[SOGGA11] Mn₂Li₃Au₃ (No. 47) (remark: not the ground state; doubtful: it relaxed to a cell whose proportions differ from the given one's by over 8%): volume = 15 Å3/atom
[PET-OMAD-S (machine-learned potential)] rock-salt YN, [001] axis strained uniaxially by +2%: volume = 14 Å3/atom [experiment: unstrained YN (Fm-3m): volume = 14.50 Å³/atom (diffraction)]
[WC] CaPb₂ (No. 166): volume = 33 Å3/atom
[rev-vdW-DF2] LaPtSi₂ (No. 63): volume = 20 Å3/atom
[DFT-PBEsol] BaSrIrO₄ (No. 65): volume = 14 Å3/atom
[HISS] HfWTi₂Si₄ (No. 25): volume = 15 Å3/atom
[rev-vdW-DF2] Ta₂NbSnSe₈ (No. 25): volume = 23 Å3/atom
[r2SCAN+D3(BJ)-ATM] CBr₄ (No. 15), under 8 GPa: volume = 21 Å3/atom
[r2SCAN-L] Co₂Al₂Pb (No. 164): volume = 16 Å3/atom
[DFT-r2SCAN] As₃Al₂N₃P₂ (No. 8): volume = 17 Å3/atom
[PET-MAD-S 1.6 (machine-learned potential)] InAu₂Sb (No. 123), [100] axis strained uniaxially by -0.5%: volume = 23 Å3/atom
[DFT-r2SCAN] In3Al2P3As2 (R3m): volume = 25 Å3/atom
[DFT-r2SCAN] Sc₆Cu₄AlIn (No. 47): volume = 18 Å3/atom
[DFT-PBEsol] Ag₄CuNiSn₂ (No. 6): volume = 16 Å3/atom
[DFT-PBEsol] perovskite CdTiO₃ (No. 62), [001] axis strained uniaxially by +1.6%: volume = 11 Å3/atom [experiment: unstrained CdTiO3 (Pna21): volume = 11.03 Å³/atom (diffraction)]
[EAM (force field)] Ti₂Ag₅ (No. 139): volume = 17 Å3/atom
[DFT-HSE06] Pd₂Si (No. 189), [11-20] axis strained uniaxially by +1.5%: volume = 14 Å3/atom [experiment: unstrained Pd2Si (P-62m): volume = 13.94 Å³/atom (diffraction)]
[DFT (LDA)] LaY₂RhPd₂Sn₃ (No. 38): volume = 21 Å3/atom
[MACE-MPA-0 (machine-learned potential)] MnNi7 (Fm-3m), at 16 GPa: volume = 10 Å3/atom
[DFT-r2SCAN] Ni3Pt4Cu (P4/mmm) (remark: doubtful): volume = 13 Å3/atom
[SevenNet-l3i5 (machine-learned potential)] MnRuCoGa (No. 160): volume = 13 Å3/atom
[HSE06+D3] C₄H₈N₂O₂Se (No. 2): volume = 10 Å3/atom
[DFT-PBEsol] La₄PdO₈ (No. 65): volume = 14 Å3/atom
[DFT (LDA)] Mn₄CoIr₃ (No. 139): volume = 13 Å3/atom